[HSE06+D3(BJ)] HfSTe₇Zr₃ [P3m1], (0001) in-plane biaxial strain of +1.6%, no out-of-plane cell relaxation: computed bandgap = 0.00 eV
[DFT (PBEsol)] O₆Pb₂ScTa [P4/mbm], -3% [100] uniaxial strain: computed bandgap = 1.69 eV
[HSE06 hybrid DFT] Ni3Sn4 [C2/m], +3% shear strain between [001] and [010]: computed bandgap = 0.00 eV [observed: unstrained Ni3Sn4 (C2/m): band gap 0 eV (metallic, no gap)]
[r2SCAN-L] carbon dioxide [P4₂/mnm]: computed bandgap = 6.80 eV
[r2SCAN meta-GGA] C₅Si₆Sn [P3m1], under 1.5 GPa: computed bandgap = 0.00 eV
[DFT (PBEsol)] SSeTeZn₃ [Imm2], -1.5% [010] uniaxial strain: computed bandgap = 0.96 eV
[HSE06 hybrid DFT] Cd₂MgN₄W [I4̄2m], in the MgZn₂WN₄ lattice: computed bandgap = 3.14 eV
[HISS] La₈Pt₂S₃Se₂Te [C2/m], biaxially strained by -0.75% in the (100) plane: computed bandgap = 0.00 eV
[HSE12] Pt7Ag [Fm-3m]: computed bandgap = 0.00 eV
[AM05] IrMo₃PtRu [Amm2]: computed bandgap = 0.00 eV
[DFT (PBEsol)] Cs3KPd2H4 [Amm2], on the lattice of Cs3RbPd2H4: computed bandgap = 1.02 eV
[DFT (PBEsol)] Bi₂O₆Te [Cmce]: computed bandgap = 1.33 eV
[HSE12s] Ge5SnS5Te [P3m1]: computed bandgap = 0.00 eV
[r2SCAN0] Cs₃O₄Tc [I4̄2m]: computed bandgap = 3.13 eV
[PBE0] Li2InAlSSe3 [P1]: computed bandgap = 4.03 eV
[DFT (PBEsol)] Ag₂As₂Ba [I4/mmm], -0.8% [001] uniaxial strain: computed bandgap = 0.00 eV
[HSE06+D3(BJ)] zirconium triselenide [Cmcm], biaxially strained by -2% in the (010) plane: computed bandgap = 0.70 eV [observed: unstrained ZrSe3 (ZrSe3 type, P21/m): optical gap 1.25 eV]
[r2SCAN+D3(BJ)] C₆H₁₄O₅ [C2], under 3 GPa: computed bandgap = 6.53 eV
[SG4] Cd₇SeTe₇Zn [R3m], biaxially strained by -2% in the (0001) plane: computed bandgap = 0.36 eV
[MS1] IrO₄Ru [Pmn2₁], (001) in-plane biaxial strain of +2.4%, no out-of-plane cell relaxation: computed bandgap = 0.00 eV
[r2SCAN meta-GGA] FeCN2 [P63/mmc] (remark: not the ground state): computed bandgap = 0.00 eV
[HSE06 hybrid DFT] AlO₆Pb₂Ta [P4/mmm], 67% unlike-species pairs, P4/mmm ordering: computed bandgap = 3.05 eV
[HSE12s] Ti3Sn [Pm-3m], +0.8% biaxial strain in the (001) plane: computed bandgap = 0.00 eV
[r2SCAN meta-GGA] AsBaK [F4̄3m], in the KBaSb lattice: computed bandgap = 1.02 eV
[DFT (PBEsol)] La₆O₁₂U [R3̄], biaxially strained by +1% in the (0001) plane: computed bandgap = 2.03 eV
[PBE0] Cd3Zn3S2Te4 [Pm]: computed bandgap = 1.82 eV
[HSE06 hybrid DFT] bismuth oxyselenide [I4/mmm]: computed bandgap = 1.24 eV
[r2SCAN+SOC] KNaPo [P4/nmm]: computed bandgap = 1.18 eV
[TPSS] NaInO2 [R-3m]: computed bandgap = 2.20 eV [observed: band gap 3.85 eV (powder, diffuse reflectance)]
[HSE06 hybrid DFT] NbO₁₀V₃ [P1], under 1.5 GPa: computed bandgap = 3.20 eV
[SG4] VNi3Se4 [P-42m]: computed bandgap = 0.00 eV
[MN12-SX] AlPt₂ [Pnma], biaxially strained by +2.4% in the (010) plane: computed bandgap = 0.00 eV